| compound | symmetry | case | functional | result | observed |
|---|---|---|---|---|---|
| B2 NbRu | Pm-3m | - | MACE-MPA-0 (machine-learned potential) | volume 16.1 Å³ per atom | volume = 16.14 Å³/atom (diffraction) |
| In3As2Sb | I-4m2 | - | DFT (LDA) | formation energy -0.14 eV per atom | - |
| Nb4VC2N3 | P-6m2 | -0.75% uniaxial strain along [11-20] | DFT (PBEsol) | density of states within about 0.2 eV of the Fermi level 0.485 states/eV per atom; energy relative to the unstrained cell 0.887 meV/atom; uniaxial stress, positive in tension -3.464 GPa | - |
| rutile SnO2 | - | - | r2SCAN+rVV10 | theoretical band gap 1.61 eV | band gap = 3.5 eV (rutile) |
| ordered Mg0.5Zn0.5SnO3 | Pm | - | DFT (PBEsol) | shortest distance from O to its first shell of neighbours 2.005 Å; longest distance from O to its first shell of neighbours 2.263 Å | - |
| MoTiTe4 | P-6m2 | (0001) plane strained biaxially by -1.5% | rev-vdW-DF2 | strain normal to the (0001) plane 1.492 % | - |
| SiC | Cm | under uniaxial strain of +1.6% in the [010] direction | DFT (LDA) | theoretical band gap 0.00 eV | unstrained SiC (phase not stated): band gap = 3.23 eV (one of several polytypes) |
| KAgMnO2 | Ama2 | - | DFT (r2SCAN) | largest spin moment on one atom 4.280 μB | - |